Computed values

Within DFT (r2SCAN), MnV2O4 (Fd-3m) is found to have an atomic volume of 10.8 Å³/atom. Experiment gives it a volume of 11.04 Å³/atom (diffraction).

Within DFT (r2SCAN), Y3FeAl3Si2 (P-62m) is found to have an atomic volume of 19.1 Å³/atom.

Within HSE06+D3, HgGaSbTe (R3m) is found to have an atomic volume of 30.3 Å³/atom.

Tb2PbTe (R-3m) was studied in hybrid DFT (HSE06), where its atomic volume equals 30.6 Å³/atom.

Within hybrid DFT (HSE06), Cu₂WO₄ (copper tungsten oxide) (P1̄) is found to have an atomic volume of 13.7 Å³/atom. Experimentally, Cu2WO4 (P1) has a volume of 12.58 Å³/atom (diffraction).

Within r2SCANh, Mg₂BiN (magnesium bismuth nitride) (R3̄m) is found to have an atomic volume of 17.4 Å³/atom.

Within DFT (r2SCAN), the Ti-Ta compound Ti₃Ta (Imm2) is found to have an atomic volume of 17.6 Å³/atom.

Within vdW-DF-cx, LiSnP (lithium tin phosphide) (R3̄m) is found to have an atomic volume of 20.5 Å³/atom.

Within DFT (r2SCAN), Ni7Cu2 (P-31m) is found to have an atomic volume of 10.7 Å³/atom.

Within DFT (r2SCAN), BaSi (barium silicide) (Cmcm) is found to have an atomic volume of 31.6 Å³/atom. Measurements on it find a volume of 30.97 Å³/atom (diffraction).

Within DFT (r2SCAN), the Ho-Mn-Sn compound HoMn₆Sn₆ (P6/mmm) is found to have an atomic volume of 19.3 Å³/atom.

TiGeSi (C2/c) was studied in DFT (r2SCAN), where its atomic volume equals 14.9 Å³/atom.

NbSb (niobium antimonide) (Cmcm) was studied in DFT (r2SCAN), where its atomic volume equals 20.6 Å³/atom.

Within DFT (r2SCAN), Heusler ScNi₂In is found to have an atomic volume of 15.1 Å³/atom.

Ba₆YMn(BO₃)₆ (P1̄) was studied in r2SCAN+U, where its atomic volume equals 13.9 Å³/atom.

Y₅AlS₄ (yttrium aluminum sulfide) (I4/m) was studied in DFT (r2SCAN), where its atomic volume equals 22.4 Å³/atom.

1T-SiTe₂ was studied in vdW-DF3-opt2, where its atomic volume equals 27.4 Å³/atom.

Within DFT (r2SCAN), the Mn-Al compound Mn₃Al₅ (P4/mmm) is found to have an atomic volume of 14.2 Å³/atom.

Nb2C (P-3m1) was studied in DFT (r2SCAN), where its atomic volume equals 14.1 Å³/atom.

Within DFT (r2SCAN), the Th-Mn compound Th₃Mn (Cmcm) is found to have an atomic volume of 28.6 Å³/atom.

the Li-Cu-Ga compound Li₃Cu₃Ga₂ (R3m) was studied in DFT (r2SCAN), where its atomic volume equals 12.7 Å³/atom.

Within r2SCAN+rVV10, Ca₂PBr (R3̄m) is found to have an atomic volume of 26.7 Å³/atom.

the Cu-Ga compound Cu₃Ga (P6₃/mmc) was studied in revTPSS, where its atomic volume equals 11.9 Å³/atom.

Zr3Sn (Pm-3m) was studied in DFT (r2SCAN), where its atomic volume equals 22.3 Å³/atom. Experimentally, Zr3Sn (Pm-3n) has a volume of 22.31 Å³/atom (diffraction).

Within DFT (r2SCAN), beta-Zn₂P₂O₇ (C2/m) is found to have an atomic volume of 10.8 Å³/atom. Experimentally, Zn2P2O7 (C2/c) has a volume of 10.96 Å³/atom (diffraction).

Within DFT (r2SCAN), BaZn(BO₃)F (P6̄) is found to have an atomic volume of 13.6 Å³/atom. In experiments on it, the volume is 13.59 Å³/atom (diffraction).

Sn₃Te₄ (tin telluride) (R3̄m) was studied in hybrid DFT (HSE06), where its atomic volume equals 32.3 Å³/atom.

Within DFT (r2SCAN), RhSbAs (P21/c) is found to have an atomic volume of 19.8 Å³/atom.

Within DFT (r2SCAN), La3SbN2 (P21/m) is found to have an atomic volume of 26.2 Å³/atom.

Zr₅Al₃N (zirconium aluminum nitride) (P6₃/mcm) was studied in DFT (r2SCAN), where its atomic volume equals 18.4 Å³/atom.

Within r2SCAN+rVV10, La₂Ti₂O₇ (lanthanum titanium oxide) (Cmc2₁) is found to have an atomic volume of 12.5 Å³/atom. When La2Ti2O7 (P21) is measured, the volume is 12.65 Å³/atom (diffraction).

KInAl₂Te₄ (potassium indium aluminum telluride) (I422) was studied in hybrid DFT (HSE06), where its atomic volume equals 31.7 Å³/atom.